When trigonal intermetallic Pt2Al3 in No. 164 is calculated with r²SCAN+rVV10, the total magnetic moment per atom is 0.00 μ_B/atom.
We ran HSE06 on Rh2O3(II)-type In2O3 and found that its total magnetic moment per atom is 0.00 μ_B/atom.
We ran r2SCAN on YSc2Sn in Cmcm and found that its total magnetic moment per atom is 0.00 μ_B/atom.
We ran r2SCAN on trigonal Hf2Zr3N4 (hafnium zirconium nitride) in No. 164 and found that its total magnetic moment per atom is 0.00 μ_B/atom.
When monoclinic Y2Te4O11 in No. 15 is calculated with HSE06, the total magnetic moment per atom is 0.00 μ_B/atom.
We ran r2SCAN on Y20FeSi11 in Amm2 and found that its total magnetic moment per atom is 0.00 μ_B/atom.
We ran r2SCAN on orthorhombic Na3CuO2 (sodium copper oxide) in No. 72 and found that its total magnetic moment per atom is 0.00 μ_B/atom.
We ran r2SCAN on Pd2Te in Cmc21 and found that its total magnetic moment per atom is 0.00 μ_B/atom.
When hexagonal Hg in No. 191 is calculated with r2SCAN, the total magnetic moment per atom is 0.00 μ_B/atom.
We ran r²SCAN+D4 on orthorhombic YTe2S in No. 63 and found that its total magnetic moment per atom is 0.00 μ_B/atom.
We ran r²SCAN+rVV10 on orthorhombic Hf2Sb3Te in No. 58 and found that its total magnetic moment per atom is 0.00 μ_B/atom.
When tetragonal intermetallic CaGa4 in No. 139 is calculated with r²SCAN+rVV10, the total magnetic moment per atom is 0.00 μ_B/atom.
We ran r²SCANh on monoclinic Lu6CuIn5O18 (lutetium copper indium oxide) in No. 8 and found that its total magnetic moment per atom is 0.00 μ_B/atom.
We ran r²SCAN+rVV10 on cubic Cs2KSbBr6 in No. 225 and found that its total magnetic moment per atom is 0.00 μ_B/atom.
We ran r²SCAN+U on HfW7Si16O48 in C2 (remark: the magnetic order is undecided) and found that its total magnetic moment per atom is 0.19 μ_B/atom.
When trigonal K3V3O8 (potassium vanadium oxide) in No. 164 is calculated with r²SCAN+U+rVV10, the total magnetic moment per atom is 0.00 μ_B/atom.
When Cu2MnSnTe4 in I-42m is calculated with r2SCAN, the total magnetic moment per atom is 0.00 μ_B/atom.
We ran r²SCAN+rVV10 on Bi24OsAs7S48 in P1 and found that its total magnetic moment per atom is 0.04 μ_B/atom.
When cubic Mn4Ir7Ge6 (manganese iridium germanide) in No. 229 is calculated with r2SCAN (remark: the magnetic order is undecided), the total magnetic moment per atom is 1.09 μ_B/atom.
When rhombohedral PbHgO2 (lead mercury oxide) in No. 166 is calculated with vdW-DF-cx, the total magnetic moment per atom is 0.00 μ_B/atom.
When rhombohedral ZrFe6Ge4 (zirconium iron germanide) in No. 166 is calculated with r2SCAN, the total magnetic moment per atom is 0.00 μ_B/atom.
We ran r2SCAN on zinc-blende InAs in F-43m and found that its total magnetic moment per atom is 0.00 μ_B/atom.
We ran r2SCAN on rhombohedral Ca3ZnMnO6 (calcium zinc manganese oxide) in No. 167 and found that its total magnetic moment per atom is 0.00 μ_B/atom.
When triclinic Sr2NiTeO6 in No. 2 is calculated with HSE06, the total magnetic moment per atom is 0.00 μ_B/atom.
We ran r2SCAN on tetragonal CePt2Si2 (cerium platinum silicide) in No. 129 and found that its total magnetic moment per atom is 0.00 μ_B/atom.
When monoclinic Cd2Zn2Te3Se in No. 5 is calculated with r²SCANh, the total magnetic moment per atom is 0.00 μ_B/atom.
We ran r2SCAN on monoclinic Mn5Ge (manganese germanide) in No. 11 and found that its total magnetic moment per atom is 0.57 μ_B/atom.
When cubic intermetallic MnCo3 in No. 221 is calculated with r2SCAN, the total magnetic moment per atom is 2.25 μ_B/atom. In the lab, Co0.75Mn0.25 (alloy, Fm-3m) shows a saturation moment per atom of 0.5 μB (magnetisation).
We ran r2SCAN on orthorhombic ScInN2 (scandium indium nitride) in No. 51 and found that its total magnetic moment per atom is 0.00 μ_B/atom.
We ran HSEsol on triclinic RbLa2CuW4O16 in No. 1 and found that its total magnetic moment per atom is 0.00 μ_B/atom.
We ran r²SCANh on Ag2BeSnTe4 in I-42m and found that its total magnetic moment per atom is 0.00 μ_B/atom.
We ran HSE06 on Nd3GaO6 in Cmc21 (remark: 4f moments left out) and found that its total magnetic moment per atom is 0.00 μ_B/atom.